Calculated properties

| Crystal | Symmetry | Case | Theory | Result | experiment |
|---|---|---|---|---|---|
| CaPoF6 | R-3 | - | r2SCAN+rVV10 | shear modulus G 12 GPa; Young's modulus E 29.4 GPa | - |
| CNOF₅ | P1 | - | rev-vdW-DF2 | formation energy per atom -1.38 eV atom⁻¹ | - |
| InMg₂Li | I4/mmm | - | DFT-PBE | D_calc 3.29 g cm⁻³; decomposition energy (negative if stable) 11 meV per atom; cohesive energy 1.88 eV atom⁻¹; D(EF) 0.37 per eV per atom | - |
| PNCl2 | Cmc21 | - | r2SCAN+D4 | principal EFG component Vzz at Cl 28.61 10²¹ V/m²; ηQ(Cl) 0.05; pure quadrupole resonance frequency of ³⁵Cl 28.27 MHz; ³⁵Cl quadrupolar coupling constant CQ 56.52 MHz | - |
| Au₂RbCs₄Cl₃ | P2/m | - | DD-r2SCANH with spin-orbit coupling | DD-r2SCANH minimum direct gap minus fundamental gap 0.11 eV | - |
| InAg₂Er | Fm-3m | - | PBEsol, quasi-harmonic to first order | linear thermal expansivity α averaged from 300 K to 1000 K using the PBEsol functional 16.7 ppm/°C; PBEsol coefficient of linear thermal expansion (CLTE) at 300 K, averaged over the three axes 16.4 ppm/°C; mode-averaged Grüneisen parameter at 300 K calculated with the PBEsol functional 2.21; isochoric thermal pressure coefficient at 300 K calculated with the PBEsol functional 4.53 MPa/K | - |
| TlHf2Se6 | Immm | - | r2SCAN+rVV10 | flat-surface solar absorptance 57 %; localized surface plasmon resonance quality factor −ε1/ε2 at 633 nm 0.00; reflectance (633 nm) 42 %; light transmittance τv of a layer of thickness 200 nm under daylight illumination 2 %; absolute reflectance anisotropy between polarizations at 633 nm 32 points | - |
| Tl₃Tb | Pm-3m | - | DFT-r2SCAN | D_calc 12.13 g cm⁻³; decomposition energy (negative if stable) -25 meV per atom; D(EF) 0.47 per eV per atom | - |
| PtCaP | I4₁md | - | DFT-r2SCAN | formation energy per atom -1.27 eV atom⁻¹ | - |
| Hg2CdBr6 | C222 | - | rev-vdW-DF2 | average volume per atom 33.3 A^3/atom | - |
| Zr₃O | R32 | - | r2SCAN+rVV10, from the Fermi surface | mean free-carrier plasma frequency ωpl 1.72 eV | - |
| Y2Zr3O9 | P1 | - | DFT-r2SCAN | calculated band-gap energy 4.64 eV | - |
| TiLi₂Rb₂S₄ | C222 | - | DFT-HSE06 | calculated band-gap energy 3.49 eV | - |
| Th₂Rb₂P₃F | R-3m | - | DFT-r2SCAN | formation energy per atom -1.73 eV atom⁻¹ | - |
| RhAlO₃ | R3c | temperature: 300 | Boltzmann equation in PET-MAD, on a structure that the potential relaxed and DFT didn't | average lattice thermal conductivity at 300 K from the Boltzmann transport equation with a machine-learned potential 36.38 W/(m·K); MLIP-BTE lattice thermal conductivity κL in the best-conducting direction at 300 K 37.26 W/(m·K); LTC in the most thermally resistive direction at 300 K from the phonon Boltzmann equation with MLIP force constants 35.93 W/(m·K); ratio of maximum to minimum directional lattice thermal conductivity at 300 K from the Boltzmann transport equation with a machine learning interatomic potential 1.04; isotopically pure mean κL at 300 K (MLIP, BTE) 36.40 W/(m·K); average phonon broadening relative to mode frequency at 300 K from the BTE with a machine-learning force field 0.6 % | - |
| Y₂CaTe₃ | P-3m1 | - | r2SCAN+rVV10 | average volume per atom 29.8 A^3/atom | - |
| ZnBa₂As₂ | Ibam | - | DFT-r2SCAN | average volume per atom 30.7 A^3/atom | volume 30.14 Å³/atom (200 K, diffraction) |
| HgMg₂F₆ | P-31m | - | DFT-HSE06 | calculated minimum direct energy gap 5.76 eV | - |
| CdHg₂Cl₂F₄ | P-3m1 | - | r2SCAN+rVV10 | D_calc 7.03 g cm⁻³; decomposition energy (negative if stable) 3 meV per atom; cohesive energy 2.67 eV atom⁻¹ | - |
| Rh₂NaP₂ | I4/mmm | - | r2SCAN, for the best-conducting or the mean polarisation | ħω_p of the lowest plasmon (most conductive polarisation or polarisation average) 19.61 eV | - |
| Be₄CaKAs₄ | Cmmm | - | DFT-r2SCAN | D_calc 3.80 g cm⁻³; decomposition energy (negative if stable) 55 meV per atom; cohesive energy 3.50 eV atom⁻¹; D(EF) 0.18 per eV per atom | - |
| Ti₄GeSiN₂ | P-6m2 | - | DFT-r2SCAN | formation energy per atom -1.28 eV atom⁻¹ | - |
| Cs2HgMnCl6 | Fm-3m | - | r2SCAN+U+rVV10 | formation energy per atom -1.70 eV atom⁻¹ | - |
| strontium hydroxide | P-3m1 | - | DFT-HSE06 | calculated minimum direct energy gap 5.60 eV | - |